First-principles data

We ran DD-PBE0 on PdSrCl6 (#148) and found that its calculated energy gap is 3.1 eV. When CaSO3 (#14) is calculated with hybrid DFT (HSE06), the calculated energy gap is 6.5 eV. We ran PBEsol+SOC on RbErS2 (R-3m) (at 2 GPa) and found that its calculated energy gap is 0.0 eV. When CaGeTe2 (#166) is calculated with hybrid DFT (HSE06), the calculated energy gap is 2.1 eV. When InFe2Ti2 (#127) is calculated with AM05, the calculated energy gap is 0.0 eV. We ran rVV10 on Ni2CaGeSi (#129) and found that its calculated energy gap is 0.0 eV. When SiC (R-3m) is calculated with DFT (PBEsol), the calculated energy gap is 0.3 eV. Measurements on SiC (phase not stated) find a band gap of 3.0 eV (indirect). We ran mBEEF on NiAs-type PdTe (under +1.12% shear between [0001] and [1-100]) and found that its calculated energy gap is 0.0 eV. Experiment gives unstrained PdTe (P63/mmc) a band gap of 0 eV (a metal, no gap). We ran hybrid DFT (HSE06) on BaPd2S4 (P21/m) and found that its calculated energy gap is 1.7 eV. When TiCaF6 (#225) is calculated with r²SCANh, the calculated energy gap is 6.6 eV. We ran mTASK on Zn6HgS7 (#160) and found that its calculated energy gap is 2.3 eV. We ran hybrid DFT (HSE06) on Cr2FePt9 (P4/mmm) and found that its calculated energy gap is 0.0 eV.